Computed values

According to LDA, SnZrMg2O6 (P4/mmm, no. 123) has a second-order elastic constant C33 of 350.9 GPa and a second-order elastic constant C44 of 49.24 GPa.
According to r2SCAN, Ga2AlP2Sb (P3m1) has a second-order elastic constant C33 of 156.4 GPa, a second-order elastic constant C44 of 39.44 GPa, a ν (Hill average) of 0.242, a Vickers hardness H_V from an empirical formula of 6.935 GPa, a v_L (polycrystal) of 5.665 km s⁻¹ and a transverse elastic wave velocity in the polycrystal of 3.303 km s⁻¹.
According to LDA, rhombohedral GeTe has a second-order elastic constant C33 of 61.76 GPa, a second-order elastic constant C44 of 44.81 GPa, a ν (Hill average) of 0.198, a v_L (polycrystal) of 3.822 km s⁻¹, a transverse elastic wave velocity in the polycrystal of 2.345 km s⁻¹ and a Debye temperature derived from elastic moduli of 261.7 K. Experimentally, it has a Poisson's ratio of 0.25 (rhombohedral, ceramic, 300 K, derived from ultrasonic sound velocities), a longitudinal speed of sound of 2.98 km/s (polycrystal, 300 K, resonant ultrasound), a transverse speed of sound of 1.959 km/s (rhombohedral, ceramic, 300 K, ultrasonic flaw detector) and a Debye temperature of 205 K (trigonal, distorted NaCl, calorimetric, three-dimensional Debye fit, 50 K to room temperature).
According to PBE+D3(BJ), Cd2I3Cl (R-3m, no. 166) has a second-order elastic constant C33 of 20.13 GPa, a second-order elastic constant C44 of 4.70 GPa and a ν (Hill average) of 0.291.
At the LDA level, CdI2-type HfS2 shows a second-order elastic constant C33 of 50.09 GPa, a second-order elastic constant C44 of 15.69 GPa and a ν (Hill average) of 0.203.
At the PBEsol level, Cd2MgF6 (P-3m1) shows a second-order elastic constant C33 of 142.6 GPa, a second-order elastic constant C44 of 52.92 GPa, a ν (Hill average) of 0.381, a v_L (polycrystal) of 5.112 km s⁻¹, a transverse elastic wave velocity in the polycrystal of 2.244 km s⁻¹ and a Debye temperature derived from elastic moduli of 328.4 K.
At the PBE+D3(BJ) level, InTe (P-6m2, no. 187) shows a second-order elastic constant C33 of 32.79 GPa and a second-order elastic constant C44 of 11.11 GPa.
According to PBE+D3(BJ), WTaS4 (P-6m2, no. 187) has a second-order elastic constant C33 of 70.72 GPa, a second-order elastic constant C44 of 14.62 GPa and a ν (Hill average) of 0.242.
According to LDA, NbTaNa2O6 (P4/mmm, no. 123) has a second-order elastic constant C33 of 484.0 GPa, a second-order elastic constant C44 of 77.26 GPa, a ν (Hill average) of 0.270, a v_L (polycrystal) of 7.980 km s⁻¹, a transverse elastic wave velocity in the polycrystal of 4.477 km s⁻¹ and a Debye temperature derived from elastic moduli of 648.0 K.
At the PBE level, GaLiC (P6_3/mmc, no. 194) (remark: doubtful) shows a second-order elastic constant C33 of 59.35 GPa.
At the PBE level, GaPb2SbO6 (P4/mmm, no. 123) shows a second-order elastic constant C33 of 213.8 GPa, a second-order elastic constant C44 of 58.38 GPa, a ν (Hill average) of 0.285, a v_L (polycrystal) of 5.186 km s⁻¹, a transverse elastic wave velocity in the polycrystal of 2.842 km s⁻¹ and a Debye temperature derived from elastic moduli of 401.0 K.
According to PBE, TiNbCoAl5 (P4/mmm) has a second-order elastic constant C33 of 220.3 GPa, a second-order elastic constant C44 of 89.47 GPa, a ν (Hill average) of 0.248, a v_L (polycrystal) of 7.082 km s⁻¹, a transverse elastic wave velocity in the polycrystal of 4.102 km s⁻¹ and a Debye temperature derived from elastic moduli of 546.9 K.